BeHgS2 (space group Pmn21)
functional: DFT-PBEsol
electron effective mass m*: 0.21 m₀

In5N2P2As (space group R3m)
functional: PET-MAD-S 1.6 (machine-learned potential)
lowest zone-centre optic mode frequency (negative when imaginary): 34.12 cm⁻¹

bct Si (space group I4/mmm), at 6 GPa
functional: hybrid DFT (HSE06)
theoretical minimum direct energy gap: 0.795 eV
measured: Si (phase not stated) at ambient pressure: smallest direct gap 3.4 eV (4.2 K, at the Γ point)

Ti3MoRu2 (space group P4/mmm)
functional: PBEsol+DMFT
theoretical E_gap: 0.00 eV

BaSr2Bi2 (space group P-3m1), on the lattice of BaSr2Sb2
functional: DFT-PBEsol
remark: without LO-TO splitting
highest optical phonon frequency at Γ: 122 cm⁻¹

BaRu2BP (space group I4mm)
functional: HISS
average volume per atom: 18.5 A^3/atom

WC-type niobium(III) nitride, +3% shear strain between [11-20] and [1-100]
functional: DFT (r2SCAN)
near-Fermi-level density of states (DOS, window half-width ≈ 0.2 eV): 0.080 states/eV per atom
E_strain: 5.908 meV atom⁻¹
shearing stress: 5.916 GPa

CaGa2O4 (monocalcium gallate) (space group P21/m), on the lattice of CaAl2O4
functional: hybrid DFT (HSE06)
theoretical minimum direct energy gap: 5.929 eV

ZrNiCuIn (space group F-43m)
functional: hybrid DFT (HSE06)
elastic constant C44: 81.41 GPa
Poisson's ratio (Voigt–Reuss–Hill average): 0.307
polycrystalline longitudinal sound velocity: 5.039 km s⁻¹
S-wave velocity of the polycrystalline material: 2.659 km s⁻¹
elastic-constant Debye temperature TD: 352.3 K

LaAuPb (space group P63mc)
functional: DFT-PBEsol
formation energy from the elements: -0.73 eV/atom

InTaO4 (indium orthotantalate) (space group Cmmm), -1% uniaxial strain along [100]
functional: DFT-PBEsol
remark: without LO-TO splitting
highest optical phonon frequency at Γ: 810 cm⁻¹
measured: unstrained InTaO4 (P2/c): highest zone-centre phonon 829 cm⁻¹ (powder, Raman scattering)

SrNiSiN (space group P4/nmm), on the lattice of SrNiGeN
functional: DFT-PBEsol
room-temperature resistivity: 48.7 uOhm cm

Cs2PbCl2At2 (space group I4/mmm), -2% uniaxial strain along [110]
functional: PET-MAD-S 1.6 (machine-learned potential)
average volume per atom: 45.2 A^3/atom

ordered LaTe0.5S0.5 (space group R3m), on the lattice of Y2TeS
functional: DFT-PBEsol
resistivity–mean free path product in the basal plane: 46.22 10⁻¹⁶ Ω m²
ρλ figure of merit for c-axis transport: 93.00 10⁻¹⁶ Ω m²

RbNaLi2Te2 (space group P4mm)
functional: hybrid DFT (HSE06)
remark: doubtful: it includes the strain energy of another functional's geometry
formation energy from the elements: -1.13 eV/atom

ordered Mg0.5Cd0.5SnSb2 (space group I-4)
functional: r2SCAN+rVV10
remark: doubtful: it includes the strain energy of another functional's geometry
formation energy from the elements: -0.12 eV/atom